Simulation summary

According to HSE06, SrCuF<sub>4</sub> [I4/mcm, tetragonal] (remark: without scattering by spins) has a lattice thermal conductivity along the a axis at 300 K from the Boltzmann transport equation with HSE06 of 3.49 W m⁻¹ K⁻¹, a κ<sub>lat</sub> along the b axis at 300 K from the phonon Boltzmann equation in HSE06 of 3.49 W m⁻¹ K⁻¹, a κ<sub>L</sub>,c (300 K, BTE, HSE06) of 3.64 W m⁻¹ K⁻¹, a Tr(κ<sub>L</sub>)/3 of the isotope-pure crystal at 300 K from the phonon Boltzmann equation with HSE06 of 3.54 W m⁻¹ K⁻¹ and a HSE06 BTE lattice thermal conductivity κ<sub>L</sub> in the best-conducting direction at 300 K of 3.64 W m⁻¹ K⁻¹.

At the HSE06 level, CrF<sub>3</sub> [R-3c, rhombohedral] (remark: without scattering by spins) shows a lattice thermal conductivity along the a axis at 300 K from the Boltzmann transport equation with HSE06 of 10.99 W m⁻¹ K⁻¹, a κ<sub>lat</sub> along the b axis at 300 K from the phonon Boltzmann equation in HSE06 of 10.99 W m⁻¹ K⁻¹, a κ<sub>L</sub>,c (300 K, BTE, HSE06) of 17.69 W m⁻¹ K⁻¹, a Tr(κ<sub>L</sub>)/3 of the isotope-pure crystal at 300 K from the phonon Boltzmann equation with HSE06 of 13.25 W m⁻¹ K⁻¹ and a HSE06 BTE lattice thermal conductivity κ<sub>L</sub> in the best-conducting direction at 300 K of 17.69 W m⁻¹ K⁻¹.

At the HSE06 level, Sr<sub>3</sub>MgGeN<sub>4</sub> [Pnna, orthorhombic] shows a lattice thermal conductivity along the a axis at 300 K from the Boltzmann transport equation with HSE06 of 3.74 W m⁻¹ K⁻¹, a κ<sub>lat</sub> along the b axis at 300 K from the phonon Boltzmann equation in HSE06 of 3.95 W m⁻¹ K⁻¹, a κ<sub>L</sub>,c (300 K, BTE, HSE06) of 3.02 W m⁻¹ K⁻¹, a phonon mean free path at 50% cumulative lattice thermal conductivity at 300 K (BTE, HSE06) of 33.3 nm, a Tr(κ<sub>L</sub>)/3 of the isotope-pure crystal at 300 K from the phonon Boltzmann equation with HSE06 of 3.65 W m⁻¹ K⁻¹ and a four-phonon scattering fraction for heat-carrying phonons at 300 K (BTE, HSE06) of 4.6 %.

At the HSE06 level, Lu2Hf2O7 [C2/m] shows a lattice thermal conductivity along the a axis at 300 K from the Boltzmann transport equation with HSE06 of 5.82 W m⁻¹ K⁻¹, a κ<sub>lat</sub> along the b axis at 300 K from the phonon Boltzmann equation in HSE06 of 5.38 W m⁻¹ K⁻¹, a κ<sub>L</sub>,c (300 K, BTE, HSE06) of 5.33 W m⁻¹ K⁻¹, a phonon mean free path at 50% cumulative lattice thermal conductivity at 300 K (BTE, HSE06) of 39.8 nm, a Tr(κ<sub>L</sub>)/3 of the isotope-pure crystal at 300 K from the phonon Boltzmann equation with HSE06 of 5.52 W m⁻¹ K⁻¹ and a four-phonon scattering fraction for heat-carrying phonons at 300 K (BTE, HSE06) of 11.6 %.

According to HSE06, PtSO4 [C2/c] has a lattice thermal conductivity along the a axis at 300 K from the Boltzmann transport equation with HSE06 of 14.11 W m⁻¹ K⁻¹, a κ<sub>lat</sub> along the b axis at 300 K from the phonon Boltzmann equation in HSE06 of 9.83 W m⁻¹ K⁻¹, a κ<sub>L</sub>,c (300 K, BTE, HSE06) of 12.13 W m⁻¹ K⁻¹, a phonon mean free path at 50% cumulative lattice thermal conductivity at 300 K (BTE, HSE06) of 72.0 nm, a Tr(κ<sub>L</sub>)/3 of the isotope-pure crystal at 300 K from the phonon Boltzmann equation with HSE06 of 11.88 W m⁻¹ K⁻¹ and a four-phonon scattering fraction for heat-carrying phonons at 300 K (BTE, HSE06) of 22.3 %.

At the HSE06 level, Ca<sub>2</sub>V<sub>2</sub>O<sub>7</sub> [P-1, triclinic] shows a lattice thermal conductivity along the a axis at 300 K from the Boltzmann transport equation with HSE06 of 3.03 W m⁻¹ K⁻¹, a κ<sub>lat</sub> along the b axis at 300 K from the phonon Boltzmann equation in HSE06 of 2.49 W m⁻¹ K⁻¹, a κ<sub>L</sub>,c (300 K, BTE, HSE06) of 2.24 W m⁻¹ K⁻¹, a phonon mean free path at 50% cumulative lattice thermal conductivity at 300 K (BTE, HSE06) of 12.9 nm, a Tr(κ<sub>L</sub>)/3 of the isotope-pure crystal at 300 K from the phonon Boltzmann equation with HSE06 of 2.65 W m⁻¹ K⁻¹ and a four-phonon scattering fraction for heat-carrying phonons at 300 K (BTE, HSE06) of 9.2 %.

According to HSE06, YScO<sub>2</sub>(O<sub>2</sub>) [Cm, monoclinic] has a lattice thermal conductivity along the a axis at 300 K from the Boltzmann transport equation with HSE06 of 12.76 W m⁻¹ K⁻¹, a κ<sub>lat</sub> along the b axis at 300 K from the phonon Boltzmann equation in HSE06 of 11.47 W m⁻¹ K⁻¹, a κ<sub>L</sub>,c (300 K, BTE, HSE06) of 10.26 W m⁻¹ K⁻¹, a phonon mean free path at 50% cumulative lattice thermal conductivity at 300 K (BTE, HSE06) of 33.0 nm, a Tr(κ<sub>L</sub>)/3 of the isotope-pure crystal at 300 K from the phonon Boltzmann equation with HSE06 of 11.48 W m⁻¹ K⁻¹ and a four-phonon scattering fraction for heat-carrying phonons at 300 K (BTE, HSE06) of 3.8 %.

According to HSE06, Bi2TiO5 [Cmc21] has a lattice thermal conductivity along the a axis at 300 K from the Boltzmann transport equation with HSE06 of 1.16 W m⁻¹ K⁻¹, a κ<sub>lat</sub> along the b axis at 300 K from the phonon Boltzmann equation in HSE06 of 1.36 W m⁻¹ K⁻¹, a κ<sub>L</sub>,c (300 K, BTE, HSE06) of 1.89 W m⁻¹ K⁻¹, a phonon mean free path at 50% cumulative lattice thermal conductivity at 300 K (BTE, HSE06) of 4.5 nm, a Tr(κ<sub>L</sub>)/3 of the isotope-pure crystal at 300 K from the phonon Boltzmann equation with HSE06 of 1.47 W m⁻¹ K⁻¹ and a four-phonon scattering fraction for heat-carrying phonons at 300 K (BTE, HSE06) of 22.0 %.

According to HSE06, Ca11Fe2N10 [Cm] (remark: without scattering by spins) has a lattice thermal conductivity along the a axis at 300 K from the Boltzmann transport equation with HSE06 of 3.60 W m⁻¹ K⁻¹, a κ<sub>lat</sub> along the b axis at 300 K from the phonon Boltzmann equation in HSE06 of 2.50 W m⁻¹ K⁻¹, a κ<sub>L</sub>,c (300 K, BTE, HSE06) of 2.04 W m⁻¹ K⁻¹, a Tr(κ<sub>L</sub>)/3 of the isotope-pure crystal at 300 K from the phonon Boltzmann equation with HSE06 of 2.72 W m⁻¹ K⁻¹ and a HSE06 BTE lattice thermal conductivity κ<sub>L</sub> in the best-conducting direction at 300 K of 3.61 W m⁻¹ K⁻¹.

At the HSE06 level, Y<sub>2</sub>SnSe [I4<sub>1</sub>/amd, tetragonal] (remark: without scattering by electrons; metallic, and in good metals electrons carry most of the heat; the lattice part leaves out scattering by electrons, so may be too high) shows a lattice thermal conductivity along the a axis at 300 K from the Boltzmann transport equation with HSE06 of 13.01 W m⁻¹ K⁻¹, a κ<sub>lat</sub> along the b axis at 300 K from the phonon Boltzmann equation in HSE06 of 13.01 W m⁻¹ K⁻¹, a κ<sub>L</sub>,c (300 K, BTE, HSE06) of 7.42 W m⁻¹ K⁻¹, a Tr(κ<sub>L</sub>)/3 of the isotope-pure crystal at 300 K from the phonon Boltzmann equation with HSE06 of 11.52 W m⁻¹ K⁻¹ and a HSE06 BTE lattice thermal conductivity κ<sub>L</sub> in the best-conducting direction at 300 K of 13.01 W m⁻¹ K⁻¹.

According to HSE06, LiBeAs [P4/nmm] has a lattice thermal conductivity along the a axis at 300 K from the Boltzmann transport equation with HSE06 of 10.56 W m⁻¹ K⁻¹, a κ<sub>lat</sub> along the b axis at 300 K from the phonon Boltzmann equation in HSE06 of 10.56 W m⁻¹ K⁻¹, a κ<sub>L</sub>,c (300 K, BTE, HSE06) of 5.10 W m⁻¹ K⁻¹, a phonon mean free path at 50% cumulative lattice thermal conductivity at 300 K (BTE, HSE06) of 18.5 nm, a Tr(κ<sub>L</sub>)/3 of the isotope-pure crystal at 300 K from the phonon Boltzmann equation with HSE06 of 8.77 W m⁻¹ K⁻¹ and a four-phonon scattering fraction for heat-carrying phonons at 300 K (BTE, HSE06) of 9.8 %.

At the HSE06 level, Hf<sub>2</sub>O(AsO<sub>4</sub>)<sub>2</sub> [C2/m, monoclinic] shows a lattice thermal conductivity along the a axis at 300 K from the Boltzmann transport equation with HSE06 of 4.15 W m⁻¹ K⁻¹, a κ<sub>lat</sub> along the b axis at 300 K from the phonon Boltzmann equation in HSE06 of 7.33 W m⁻¹ K⁻¹, a κ<sub>L</sub>,c (300 K, BTE, HSE06) of 3.22 W m⁻¹ K⁻¹, a phonon mean free path at 50% cumulative lattice thermal conductivity at 300 K (BTE, HSE06) of 42.3 nm, a Tr(κ<sub>L</sub>)/3 of the isotope-pure crystal at 300 K from the phonon Boltzmann equation with HSE06 of 5.27 W m⁻¹ K⁻¹ and a four-phonon scattering fraction for heat-carrying phonons at 300 K (BTE, HSE06) of 13.8 %.

According to HSE06, CdGeO<sub>3</sub> ilmenite has a lattice thermal conductivity along the a axis at 300 K from the Boltzmann transport equation with HSE06 of 9.12 W m⁻¹ K⁻¹, a κ<sub>lat</sub> along the b axis at 300 K from the phonon Boltzmann equation in HSE06 of 9.12 W m⁻¹ K⁻¹, a κ<sub>L</sub>,c (300 K, BTE, HSE06) of 6.56 W m⁻¹ K⁻¹, a phonon mean free path at 50% cumulative lattice thermal conductivity at 300 K (BTE, HSE06) of 48.5 nm, a Tr(κ<sub>L</sub>)/3 of the isotope-pure crystal at 300 K from the phonon Boltzmann equation with HSE06 of 8.39 W m⁻¹ K⁻¹ and a four-phonon scattering fraction for heat-carrying phonons at 300 K (BTE, HSE06) of 6.9 %.

At the HSE06 level, chalcopyrite ZnSiAs<sub>2</sub> [I-42d, tetragonal] shows a lattice thermal conductivity along the a axis at 300 K from the Boltzmann transport equation with HSE06 of 21.18 W m⁻¹ K⁻¹, a κ<sub>lat</sub> along the b axis at 300 K from the phonon Boltzmann equation in HSE06 of 21.18 W m⁻¹ K⁻¹, a κ<sub>L</sub>,c (300 K, BTE, HSE06) of 20.76 W m⁻¹ K⁻¹, a phonon mean free path at 50% cumulative lattice thermal conductivity at 300 K (BTE, HSE06) of 268.2 nm, a Tr(κ<sub>L</sub>)/3 of the isotope-pure crystal at 300 K from the phonon Boltzmann equation with HSE06 of 21.84 W m⁻¹ K⁻¹ and a 4-phonon to total scattering rate ratio τ<sub>4ph</sub>⁻¹/τ<sub>tot</sub>⁻¹ for heat-carrying modes at 300 K (HSE06) of 9.3 %. Experiment gives ZnSiAs2 (I-42d) a thermal conductivity of 0.14 W/(cm K), or 14 W/(m K) (300 K) and a thermal conductivity of 14 W/(m K) (300 K).

At the HSE06 level, Ge(SeO<sub>3</sub>)<sub>2</sub> [P2<sub>1</sub>/c, monoclinic] shows a lattice thermal conductivity along the a axis at 300 K from the Boltzmann transport equation with HSE06 of 13.19 W m⁻¹ K⁻¹, a κ<sub>lat</sub> along the b axis at 300 K from the phonon Boltzmann equation in HSE06 of 6.54 W m⁻¹ K⁻¹, a κ<sub>L</sub>,c (300 K, BTE, HSE06) of 9.98 W m⁻¹ K⁻¹, a phonon mean free path at 50% cumulative lattice thermal conductivity at 300 K (BTE, HSE06) of 57.5 nm, a Tr(κ<sub>L</sub>)/3 of the isotope-pure crystal at 300 K from the phonon Boltzmann equation with HSE06 of 9.63 W m⁻¹ K⁻¹ and a four-phonon scattering fraction for heat-carrying phonons at 300 K (BTE, HSE06) of 7.9 %.

At the HSE06 level, chalcopyrite CdSiAs<sub>2</sub> shows a lattice thermal conductivity along the a axis at 300 K from the Boltzmann transport equation with HSE06 of 8.74 W m⁻¹ K⁻¹, a κ<sub>lat</sub> along the b axis at 300 K from the phonon Boltzmann equation in HSE06 of 8.74 W m⁻¹ K⁻¹, a κ<sub>L</sub>,c (300 K, BTE, HSE06) of 7.84 W m⁻¹ K⁻¹, a phonon mean free path at 50% cumulative lattice thermal conductivity at 300 K (BTE, HSE06) of 272.2 nm, a Tr(κ<sub>L</sub>)/3 of the isotope-pure crystal at 300 K from the phonon Boltzmann equation with HSE06 of 8.56 W m⁻¹ K⁻¹ and a four-phonon scattering fraction for heat-carrying phonons at 300 K (BTE, HSE06) of 13.0 %.

At the HSE06 level, α-NaFeO2-type SrHfN<sub>2</sub> [R-3m, rhombohedral] shows a lattice thermal conductivity along the a axis at 300 K from the Boltzmann transport equation with HSE06 of 8.73 W m⁻¹ K⁻¹, a κ<sub>lat</sub> along the b axis at 300 K from the phonon Boltzmann equation in HSE06 of 8.73 W m⁻¹ K⁻¹, a κ<sub>L</sub>,c (300 K, BTE, HSE06) of 6.22 W m⁻¹ K⁻¹, a phonon mean free path at 50% cumulative lattice thermal conductivity at 300 K (BTE, HSE06) of 11.3 nm, a Tr(κ<sub>L</sub>)/3 of the isotope-pure crystal at 300 K from the phonon Boltzmann equation with HSE06 of 7.93 W m⁻¹ K⁻¹ and a four-phonon scattering fraction for heat-carrying phonons at 300 K (BTE, HSE06) of 13.0 %.

At the HSE06 level, zinc-blende ZnO shows a lattice thermal conductivity along the a axis at 300 K from the Boltzmann transport equation with HSE06 of 59.58 W m⁻¹ K⁻¹, a κ<sub>lat</sub> along the b axis at 300 K from the phonon Boltzmann equation in HSE06 of 59.58 W m⁻¹ K⁻¹, a κ<sub>L</sub>,c (300 K, BTE, HSE06) of 59.58 W m⁻¹ K⁻¹, a phonon mean free path at 50% cumulative lattice thermal conductivity at 300 K (BTE, HSE06) of 149.6 nm, a Tr(κ<sub>L</sub>)/3 of the isotope-pure crystal at 300 K from the phonon Boltzmann equation with HSE06 of 66.84 W m⁻¹ K⁻¹ and a four-phonon scattering fraction for heat-carrying phonons at 300 K (BTE, HSE06) of 11.6 %. In experiments on ZnO (P63mc), the thermal conductivity is 54 W/(m K) (single crystal, along c, 300 K). In experiments on ZnO (wurtzite, P63mc), the thermal conductivity is 60 W/(m K) (in the basal plane).

According to HSE06, monoclinic CuF<sub>2</sub> (remark: without scattering by spins) has a lattice thermal conductivity along the a axis at 300 K from the Boltzmann transport equation with HSE06 of 4.87 W m⁻¹ K⁻¹, a κ<sub>lat</sub> along the b axis at 300 K from the phonon Boltzmann equation in HSE06 of 5.97 W m⁻¹ K⁻¹, a κ<sub>L</sub>,c (300 K, BTE, HSE06) of 10.45 W m⁻¹ K⁻¹, a Tr(κ<sub>L</sub>)/3 of the isotope-pure crystal at 300 K from the phonon Boltzmann equation with HSE06 of 6.39 W m⁻¹ K⁻¹ and a HSE06 BTE lattice thermal conductivity κ<sub>L</sub> in the best-conducting direction at 300 K of 10.45 W m⁻¹ K⁻¹.

According to HSE06, Li<sub>2</sub>CdSnS<sub>4</sub> [I-4, tetragonal] has a lattice thermal conductivity along the a axis at 300 K from the Boltzmann transport equation with HSE06 of 5.35 W m⁻¹ K⁻¹, a κ<sub>lat</sub> along the b axis at 300 K from the phonon Boltzmann equation in HSE06 of 5.35 W m⁻¹ K⁻¹, a κ<sub>L</sub>,c (300 K, BTE, HSE06) of 6.79 W m⁻¹ K⁻¹, a phonon mean free path at 50% cumulative lattice thermal conductivity at 300 K (BTE, HSE06) of 92.0 nm, a Tr(κ<sub>L</sub>)/3 of the isotope-pure crystal at 300 K from the phonon Boltzmann equation with HSE06 of 6.01 W m⁻¹ K⁻¹ and a four-phonon scattering fraction for heat-carrying phonons at 300 K (BTE, HSE06) of 12.3 %.

At the HSE06 level, MnPd<sub>5</sub>S [P4/mmm, tetragonal] (remark: without scattering by electrons or spins, k-mesh untested; metallic, and in good metals electrons carry most of the heat; the lattice part leaves out scattering by electrons, so may be too high) shows a lattice thermal conductivity along the a axis at 300 K from the Boltzmann transport equation with HSE06 of 4.60 W m⁻¹ K⁻¹, a κ<sub>lat</sub> along the b axis at 300 K from the phonon Boltzmann equation in HSE06 of 4.60 W m⁻¹ K⁻¹, a κ<sub>L</sub>,c (300 K, BTE, HSE06) of 1.71 W m⁻¹ K⁻¹, a Tr(κ<sub>L</sub>)/3 of the isotope-pure crystal at 300 K from the phonon Boltzmann equation with HSE06 of 3.67 W m⁻¹ K⁻¹ and a HSE06 BTE lattice thermal conductivity κ<sub>L</sub> in the best-conducting direction at 300 K of 4.60 W m⁻¹ K⁻¹.

At the HSE06 level, La2MgNiO6 [R-3] shows a lattice thermal conductivity along the a axis at 300 K from the Boltzmann transport equation with HSE06 of 2.48 W m⁻¹ K⁻¹, a κ<sub>lat</sub> along the b axis at 300 K from the phonon Boltzmann equation in HSE06 of 2.48 W m⁻¹ K⁻¹, a κ<sub>L</sub>,c (300 K, BTE, HSE06) of 3.05 W m⁻¹ K⁻¹, a phonon mean free path at 50% cumulative lattice thermal conductivity at 300 K (BTE, HSE06) of 2.7 nm, a Tr(κ<sub>L</sub>)/3 of the isotope-pure crystal at 300 K from the phonon Boltzmann equation with HSE06 of 2.70 W m⁻¹ K⁻¹ and a four-phonon scattering fraction for heat-carrying phonons at 300 K (BTE, HSE06) of 16.8 %.

At the HSE06 level, Ta3NbS6 [P6322] (remark: without scattering by spins, k-mesh untested) shows a lattice thermal conductivity along the a axis at 300 K from the Boltzmann transport equation with HSE06 of 41.89 W m⁻¹ K⁻¹, a κ<sub>lat</sub> along the b axis at 300 K from the phonon Boltzmann equation in HSE06 of 41.89 W m⁻¹ K⁻¹, a κ<sub>L</sub>,c (300 K, BTE, HSE06) of 16.46 W m⁻¹ K⁻¹, a Tr(κ<sub>L</sub>)/3 of the isotope-pure crystal at 300 K from the phonon Boltzmann equation with HSE06 of 33.66 W m⁻¹ K⁻¹ and a HSE06 BTE lattice thermal conductivity κ<sub>L</sub> in the best-conducting direction at 300 K of 41.89 W m⁻¹ K⁻¹.

According to HSE06, Mg<sub>3</sub>In<sub>2</sub>S<sub>6</sub> [R3, rhombohedral] has a lattice thermal conductivity along the a axis at 300 K from the Boltzmann transport equation with HSE06 of 4.50 W m⁻¹ K⁻¹, a κ<sub>lat</sub> along the b axis at 300 K from the phonon Boltzmann equation in HSE06 of 4.50 W m⁻¹ K⁻¹, a κ<sub>L</sub>,c (300 K, BTE, HSE06) of 5.24 W m⁻¹ K⁻¹, a phonon mean free path at 50% cumulative lattice thermal conductivity at 300 K (BTE, HSE06) of 86.0 nm, a Tr(κ<sub>L</sub>)/3 of the isotope-pure crystal at 300 K from the phonon Boltzmann equation with HSE06 of 4.77 W m⁻¹ K⁻¹ and a four-phonon scattering fraction for heat-carrying phonons at 300 K (BTE, HSE06) of 8.8 %.

According to HSE06, Sr<sub>3</sub>(BO<sub>3</sub>)P [P6<sub>3</sub>/mmc, hexagonal] has a lattice thermal conductivity along the a axis at 300 K from the Boltzmann transport equation with HSE06 of 2.70 W m⁻¹ K⁻¹, a κ<sub>lat</sub> along the b axis at 300 K from the phonon Boltzmann equation in HSE06 of 2.70 W m⁻¹ K⁻¹, a κ<sub>L</sub>,c (300 K, BTE, HSE06) of 2.65 W m⁻¹ K⁻¹, a phonon mean free path at 50% cumulative lattice thermal conductivity at 300 K (BTE, HSE06) of 35.2 nm, a Tr(κ<sub>L</sub>)/3 of the isotope-pure crystal at 300 K from the phonon Boltzmann equation with HSE06 of 2.73 W m⁻¹ K⁻¹ and a four-phonon scattering fraction for heat-carrying phonons at 300 K (BTE, HSE06) of 7.7 %.

According to HSE06, BaCuInF7 [C2/c] (remark: without scattering by spins) has a lattice thermal conductivity along the a axis at 300 K from the Boltzmann transport equation with HSE06 of 1.58 W m⁻¹ K⁻¹, a κ<sub>lat</sub> along the b axis at 300 K from the phonon Boltzmann equation in HSE06 of 1.34 W m⁻¹ K⁻¹, a κ<sub>L</sub>,c (300 K, BTE, HSE06) of 1.48 W m⁻¹ K⁻¹, a Tr(κ<sub>L</sub>)/3 of the isotope-pure crystal at 300 K from the phonon Boltzmann equation with HSE06 of 1.30 W m⁻¹ K⁻¹ and a HSE06 BTE lattice thermal conductivity κ<sub>L</sub> in the best-conducting direction at 300 K of 1.72 W m⁻¹ K⁻¹.

At the HSE06 level, double perovskite Ba₂MnWO₆ (remark: without scattering by spins) shows a lattice thermal conductivity along the a axis at 300 K from the Boltzmann transport equation with HSE06 of 3.79 W m⁻¹ K⁻¹, a κ<sub>lat</sub> along the b axis at 300 K from the phonon Boltzmann equation in HSE06 of 3.79 W m⁻¹ K⁻¹, a κ<sub>L</sub>,c (300 K, BTE, HSE06) of 3.79 W m⁻¹ K⁻¹, a Tr(κ<sub>L</sub>)/3 of the isotope-pure crystal at 300 K from the phonon Boltzmann equation with HSE06 of 3.80 W m⁻¹ K⁻¹ and a HSE06 BTE lattice thermal conductivity κ<sub>L</sub> in the best-conducting direction at 300 K of 3.79 W m⁻¹ K⁻¹.

At the HSE06 level, MgZn7O8 [P3m1] shows a lattice thermal conductivity along the a axis at 300 K from the Boltzmann transport equation with HSE06 of 33.08 W m⁻¹ K⁻¹, a κ<sub>lat</sub> along the b axis at 300 K from the phonon Boltzmann equation in HSE06 of 33.08 W m⁻¹ K⁻¹, a κ<sub>L</sub>,c (300 K, BTE, HSE06) of 37.05 W m⁻¹ K⁻¹, a phonon mean free path at 50% cumulative lattice thermal conductivity at 300 K (BTE, HSE06) of 205.0 nm, a Tr(κ<sub>L</sub>)/3 of the isotope-pure crystal at 300 K from the phonon Boltzmann equation with HSE06 of 37.09 W m⁻¹ K⁻¹ and a four-phonon scattering fraction for heat-carrying phonons at 300 K (BTE, HSE06) of 9.0 %.

At the HSE06 level, Rb<sub>2</sub>CrO<sub>3</sub> [C2/c, monoclinic] (remark: without scattering by spins) shows a lattice thermal conductivity along the a axis at 300 K from the Boltzmann transport equation with HSE06 of 0.83 W m⁻¹ K⁻¹, a κ<sub>lat</sub> along the b axis at 300 K from the phonon Boltzmann equation in HSE06 of 0.68 W m⁻¹ K⁻¹, a κ<sub>L</sub>,c (300 K, BTE, HSE06) of 1.88 W m⁻¹ K⁻¹, a Tr(κ<sub>L</sub>)/3 of the isotope-pure crystal at 300 K from the phonon Boltzmann equation with HSE06 of 1.13 W m⁻¹ K⁻¹ and a HSE06 BTE lattice thermal conductivity κ<sub>L</sub> in the best-conducting direction at 300 K of 1.88 W m⁻¹ K⁻¹.

According to HSE06, CaAlO(BO<sub>3</sub>) [Ccc2, orthorhombic] has a lattice thermal conductivity along the a axis at 300 K from the Boltzmann transport equation with HSE06 of 3.71 W m⁻¹ K⁻¹, a κ<sub>lat</sub> along the b axis at 300 K from the phonon Boltzmann equation in HSE06 of 2.97 W m⁻¹ K⁻¹, a κ<sub>L</sub>,c (300 K, BTE, HSE06) of 4.56 W m⁻¹ K⁻¹, a phonon mean free path at 50% cumulative lattice thermal conductivity at 300 K (BTE, HSE06) of 26.8 nm, a Tr(κ<sub>L</sub>)/3 of the isotope-pure crystal at 300 K from the phonon Boltzmann equation with HSE06 of 3.80 W m⁻¹ K⁻¹ and a four-phonon scattering fraction for heat-carrying phonons at 300 K (BTE, HSE06) of 14.4 %.

At the HSE06 level, CaV2O5 [Pmmn] (remark: without scattering by spins) shows a lattice thermal conductivity along the a axis at 300 K from the Boltzmann transport equation with HSE06 of 7.00 W m⁻¹ K⁻¹, a κ<sub>lat</sub> along the b axis at 300 K from the phonon Boltzmann equation in HSE06 of 5.86 W m⁻¹ K⁻¹, a κ<sub>L</sub>,c (300 K, BTE, HSE06) of 3.61 W m⁻¹ K⁻¹, a Tr(κ<sub>L</sub>)/3 of the isotope-pure crystal at 300 K from the phonon Boltzmann equation with HSE06 of 5.52 W m⁻¹ K⁻¹ and a HSE06 BTE lattice thermal conductivity κ<sub>L</sub> in the best-conducting direction at 300 K of 7.00 W m⁻¹ K⁻¹.

According to HSE06, Ag<sub>2</sub>CdGeTe<sub>4</sub> [I-4, tetragonal] has a lattice thermal conductivity along the a axis at 300 K from the Boltzmann transport equation with HSE06 of 1.24 W m⁻¹ K⁻¹, a κ<sub>lat</sub> along the b axis at 300 K from the phonon Boltzmann equation in HSE06 of 1.24 W m⁻¹ K⁻¹, a κ<sub>L</sub>,c (300 K, BTE, HSE06) of 1.30 W m⁻¹ K⁻¹, a phonon mean free path at 50% cumulative lattice thermal conductivity at 300 K (BTE, HSE06) of 80.1 nm, a Tr(κ<sub>L</sub>)/3 of the isotope-pure crystal at 300 K from the phonon Boltzmann equation with HSE06 of 1.27 W m⁻¹ K⁻¹ and a four-phonon scattering fraction for heat-carrying phonons at 300 K (BTE, HSE06) of 24.0 %.